Computed values

Crystal; Space group; System; Theory; Remark; Result; measured
perovskite NaMoO3; -; -; PBEsol; -; V/N 11.5 Å3/atom; -
LiScMn2O4; P4/mmm; -; PBE; not the ground state; "volumetric mass density 4.419 g/cc; mean NN distance 2.019 Å; a-axis lattice constant 3.771 Å; length of lattice vector c 5.965 Å; average distance from the Mn site to its 4 nearest neighbors 1.890 Å"; -
Be3ZnS2Te2; R3m; -; PBE; -; "stiffness matrix element C33 140.2 GPa; stiffness matrix element C44 36.83 GPa"; -
BaTiO3; Amm2; -; PBE0; -; calculated smallest valence-to-conduction band gap at the same k-point 4.593 eV; BaTiO3 (P4mm): smallest direct gap = 3.05 eV (298 K, optical absorption)
WPO5; Pnma; -; PBE; doubtful; N(E) within ~0.4 eV of EF 0.362 states/eV per atom; -
Sn2GeSi; R3m; -2% uniaxial strain along [0001]; LDA; -; "N(E) within ~0.2 eV of EF 0.180 states/eV per atom; strain-induced change in total energy 3.555 meV atom⁻¹; uniaxial stress (tension positive) -1.927 GPa"; -
AgCu2Sn; P-6m2; +1.6% biaxial strain in the (0001) plane, other dimensions held; r2SCAN; -; calculated band-gap energy 0.00 eV; -
TaVO5; P2/m; +3% biaxial strain in the (001) plane; PBEsol; -; calculated smallest valence-to-conduction band gap at the same k-point 1.317 eV; -
Ba2Zr6BCl17; I4/m; -2.4% biaxial strain in the (110) plane; PBEsol; -; "strain-induced change in total energy 6.810 meV atom⁻¹; average in-plane normal stress (+ tensile, − compressive) -1.611 GPa"; -
CdI2-type CoBr2; -; spins alternating (10-10) planes; rev-vdW-DF2; -; calculated band-gap energy 0.00 eV; CoBr2 (P-3m1): band gap = 3.0 eV (film, 1 layer, scanning tunnelling spectroscopy)
LaY; P-6m2; at 8 GPa; PBE; -; V/N 29.0 Å3/atom; -
CuFe7C2; P4/mmm; -1.5% biaxial strain in the (001) plane, other dimensions held; LDA; -; "mean NN distance 1.962 Å; min. Fe–1NN distance 1.799 Å; first-shell Fe bond distance (max.) 2.582 Å"; -
FeSb2; Pnnm; -; PBE; -; V/N 20.6 Å3/atom; volume = 20.32 Å³/atom (diffraction)
BiOF; R-3m; -2.4% biaxial strain in the (0001) plane; GW (G₀W₀@PBE); -; calculated smallest valence-to-conduction band gap at the same k-point 4.230 eV; unstrained BiOF (P4/nmm): band gap = 3.4 eV
Ba2YCu5S6; C2/m; +1.5% biaxial strain in the (100) plane; PBEsol; -; me* 0.54 m0; -
Na4AlVO6; F222; -; SevenNet-l3i5 (machine-learned potential); -; frequency of the lowest Γ-point optical mode (negative values denote imaginary frequencies) -111.8 cm⁻¹; -
GeCrTe3; -; sheet, +3.6% biaxial strain in its plane; PBE; -; E_vac − E_CBM 4.61 eV; -
Co3PdSi4; R3; -; PBE; -; V/N 11.7 Å3/atom; -
InGaBSb3; P3m1; -; PBEsol; -; "volumetric mass density 5.796 g/cc; mean NN distance 2.497 Å; a-axis lattice constant 4.194 Å; length of lattice vector c 10.55 Å; average Sb-site bond length (first coordination sphere) 2.558 Å"; -
BaP2V2O8; P-3; -; PBE+U; -; V/N 16.3 Å3/atom; -
ZrNb3O8; Cm; -; SevenNet-l3i5 (machine-learned potential); -; V/N 14.5 Å3/atom; -
CuAl3; P4/mmm; -; r2SCAN; -; "N(E) within ~0.2 eV of EF 0.281 states/eV per atom; average electron speed at the Fermi level 10.66 10⁵ m/s; polycrystalline shear modulus in the Voigt-Reuss-Hill approximation 60.74 GPa; E_Hill 153.0 GPa; relative energy vs. the C2/m polymorph -47.48 meV atom⁻¹; Hill-averaged Poisson ratio 0.259"; -
PtNi3GeSi3; Pm; +3% uniaxial strain along [001]; SevenNet-l3i5 (machine-learned potential); -; "strain-induced change in total energy 3.259 meV atom⁻¹; uniaxial stress (tension positive) 2.646 GPa"; -
Ni2ZnO4; I41/a; on the lattice of Cu2ZnO4; PBEsol; -; "N(E) within ~0.4 eV of EF 0.405 states/eV per atom; spin polarisation of the electronic states near the Fermi level 73.28 %; maximum local spin moment 0.734 μ_B"; -